{"formula": "Ta6Mo", "sg": "R-3", "case": "(10-10) surface, 10.5 Å film", "xc": "r2SCAN+rVV10", "electronic DOS in a window of about ±0.2 eV centered on the Fermi energy [states/eV per atom]": 1.087}
{"formula": "trigonal Bi3STe2", "sg": "P-3m1, #164", "case": "Zn(Bi) center (next to 3 S), 1 of 18 replaced", "xc": "DFT-LDA", "remark": "doubtful: it includes the strain energy of another functional's geometry", "ΔE_sub [eV]": 0.22}
{"formula": "Ba2ZnAs2", "sg": "C2/c", "case": "Ga substituting for Zn, 1 in 6", "xc": "DFT (PBEsol)", "ΔE_sub [eV]": 0.43}
{"formula": "CoSTe", "case": "Se(S) center in a sheet, 1 of 12 replaced", "xc": "PET-OMat-S (machine-learned potential)", "ΔE_sub [eV]": -0.02}
{"formula": "cubic Pd3V", "sg": "Pm-3m, #221", "case": "Lu(Pd) center, 1 of 24 replaced", "xc": "DFT (PBEsol)", "length of lattice vector a [Å]": 3.867, "avg. dopant–NN distance (12 neighbors) [Å]": 2.805, "ΔV/V (per-atom volumes) [%]": 2.375}
{"formula": "trigonal Cd2P2Ra", "sg": "P-3m1, #164", "xc": "DD-PBE0", "theoretical max. energy gap near EF [eV]": 0.998, "theoretical energy gap between occupied and unoccupied states [eV]": 0.998}
{"formula": "tetragonal N2NbTa3Zr2", "sg": "P4mm, #99", "xc": "PET-OMat-S (machine-learned potential)", "mean atomic volume [Å3/atom]": 15.5}
{"formula": "Mg2Hg2SeTe3", "sg": "Pm", "xc": "r2SCAN meta-GGA", "Hg–neighbour distance averaged over the 4 closest atoms [Å]": 2.808}
{"formula": "tetragonal BCCoZr(100) surface", "sg": "P4/nmm, #129", "case": "5.0 Å thick film", "xc": "r2SCAN meta-GGA", "electronic DOS in a window of about ±0.2 eV centered on the Fermi energy [states/eV per atom]": 0.629}
{"formula": "tetragonal InMg2Rh4Ti", "sg": "P4/mmm, #123", "case": "neutral Vac(Rh) center, supercell size: 32 atoms", "xc": "vdW-DF3-opt1", "electronic DOS in a window of about ±0.4 eV centered on the Fermi energy [states/eV per atom]": 0.316}
{"formula": "monoclinic Ba3Bi4Sc2", "sg": "C2/m, #12", "xc": "PET-OMat-S (machine-learned potential)", "incompressibility [GPa]": 22}
{"formula": "FTl", "case": "(010)-oriented slab, ~9 Å thick, outermost Tl replaced by Cs", "xc": "HSEsol", "valence band maximum below the vacuum level [eV]": 4.92}
{"formula": "In2SeS", "sg": "Pmn21", "case": "sheet, 1 layer", "xc": "r2SCAN+D3(BJ)", "cleaving energy [J/m²]": 0.25}
{"formula": "LaPdZnGe2", "sg": "I-4m2", "xc": "HSE06 hybrid DFT", "theoretical Eg [eV]": 0.00}
{"formula": "triclinic C4K3N4O2Re", "sg": "P-1, #2", "case": "Ga(C) center (site 1 of 2), 1 of 8 replaced", "xc": "HISS", "theoretical max. energy gap near EF [eV]": 3.140, "theoretical energy gap between occupied and unoccupied states [eV]": 3.140, "net μ_spin per cell [μB]": 1, "maximum local spin moment [μB]": 0.648}
{"formula": "monoclinic HfO6SnSr2", "sg": "P2_1/c, #14", "case": "Nb(Hf) center, 1 of 4 replaced", "xc": "r2SCAN-L", "net μ_spin per cell [μB]": 1, "maximum local spin moment [μB]": 0.739}
{"formula": "monoclinic BaCuScTe3(001) surface", "sg": "P2_1/m, #11", "case": "9.2 Å thick film", "xc": "HSE06 hybrid DFT", "theoretical Eg [eV]": 1.59}
{"formula": "InLaZn2", "case": "(001)-oriented slab, ≈8-Å-thick layer with the outermost In substituted by Cd, indices in the ordered crystal's lattice basis", "xc": "HSE06 hybrid DFT", "electronic DOS in a window of about ±0.2 eV centered on the Fermi energy [states/eV per atom]": 0.528}
{"formula": "Tl2MnSnTe4", "sg": "I-42m", "xc": "HSE06 hybrid DFT", "remark": "not the ground state", "length of lattice vector a [Å]": 8.642, "length of lattice vector c [Å]": 7.160, "volumetric mass density [g/cm3]": 6.788, "avg. NN distance rNN [Å]": 2.976, "minimum distance between any two atoms [Å]": 2.768, "lab value": "a = 8.45, c = 7.108 Å (175 K, diffraction)"}
{"formula": "tetragonal Ag3Al4AuSr2", "sg": "P-4m2, #115", "case": "neutral Vac(Al) center (site 2 of 3), 30-atom supercell, elemental reference states", "xc": "SevenNet-0 (machine-learned potential)", "ΔEf [eV]": 0.79}
{"formula": "benitoite-type BaO9Si4", "case": "B(Si) center (6-fold site), 1 of 8 replaced", "xc": "LAK", "net μ_spin per cell [μB]": 1, "maximum local spin moment [μB]": 0.594}
{"formula": "monoclinic Cd4Mg3S6Se", "sg": "Cm, #8", "case": "In(Cd) center (site 1 of 4), 1 of 8 replaced", "xc": "r2SCAN meta-GGA", "ΔE_sub [eV]": 1.20}
{"formula": "trigonal Co6NiPd", "sg": "P3m1, #156", "case": "Cu(Co) center (site 5 of 6), 16.7% Cu-doped", "xc": "PBEsol+DMFT", "largest long-lived d-shell local moment in the paramagnetic state [μB]": 1.276, "maximum instantaneous local moment of a d shell [μB]": 1.775}
{"formula": "trigonal S7SeSn2Ta2", "sg": "P3m1, #156", "case": "As(S) center (site 1 of 7), 1 of 28 replaced", "xc": "r2SCAN+D3(BJ)", "ΔE_sub [eV]": 2.04}
{"formula": "rhombohedral AgAu3In4O8", "sg": "R-3m, #166", "xc": "r2SCANh", "mean atomic volume [Å3/atom]": 14.6}
{"formula": "tetragonal AuBr6Cs2Mn(100) surface", "sg": "I4/mmm, #139", "case": "7.7 Å thick film", "xc": "r2SCAN+SOC", "remark": "doubtful: it includes the strain energy of another functional's geometry", "surface formation energy [J/m²]": 0.13}
{"formula": "orthorhombic AsPSr2Zn(110) surface", "sg": "Cmc2_1, #36", "case": "8.2 Å thick film", "xc": "HISS", "valence band maximum below the vacuum level [eV]": 3.46}
{"formula": "ZnTa2O6", "sg": "P42/mnm", "case": "C substituting for O (site 1 of 2), 1 in 24", "xc": "HSE06 hybrid DFT", "length of lattice vector a [Å]": 4.759, "length of lattice vector c [Å]": 9.237, "avg. dopant–NN distance (3 neighbors) [Å]": 2.143, "ΔV/V (per-atom volumes) [%]": 1.117}
{"formula": "tetragonal Al4Co3Rh", "sg": "P4/mmm, #123", "case": "neutral Vac(Co) center (site 1 of 2), supercell size: 32 atoms", "xc": "PBEsol+DMFT", "largest long-lived d-shell local moment in the paramagnetic state [μB]": 0.249, "maximum instantaneous local moment of a d shell [μB]": 1.350}
{"formula": "monoclinic GeNi2V", "sg": "P2_1/m, #11", "xc": "HSE06 hybrid DFT", "electronic DOS in a window of about ±0.2 eV centered on the Fermi energy [states/eV per atom]": 0.382}
{"formula": "tetragonal ScTeY", "sg": "P4/nmm, #129", "xc": "DFT (PBEsol)", "incompressibility [GPa]": 75}
{"formula": "Zr6CrN7", "sg": "R-3m", "case": "neutral Cr-on-Zr antisite (site 3 of 3), 42-atom cell", "xc": "PBEsol+DMFT", "largest long-lived d-shell local moment in the paramagnetic state [μB]": 2.580, "maximum instantaneous local moment of a d shell [μB]": 2.849}